First-principles data

According to PET-OMAD-S (machine-learned potential), Y3Sc2InN6 [P3m1] has a compression modulus of 175 GPa.
According to r2SCAN, calcite-type cadmium carbonate has a compression modulus of 107 GPa. Experimentally, it has a bulk modulus of 98 GPa (powder, 295 K, X-ray P-V data to 7.3 GPa).
According to SevenNet-l3i5 (machine-learned potential), Ga3AlN2As2 [P-4m2, tetragonal] (remark: doubtful: it relaxed to a cell whose proportions differ from the given one's by over 8%) has a compression modulus of 89 GPa.
According to PET-OMat-S (machine-learned potential), Ga2AlP2As [P3m1, trigonal] has a compression modulus of 72 GPa.
At the PET-OMat-S (machine-learned potential) level, CsCr2P2 [I4/mmm] shows a compression modulus of 28 GPa.
According to PET-OMat-S (machine-learned potential), Sn3As4 [P-43m, cubic] has a compression modulus of 37 GPa.
According to SevenNet-l3i5 (machine-learned potential), Y2Sc3InN6 [P3m1] has a compression modulus of 178 GPa.
At the MACE-MPA-0 (machine-learned potential) level, Hf2Zr2GeO10 [R-3m] shows a compression modulus of 232 GPa.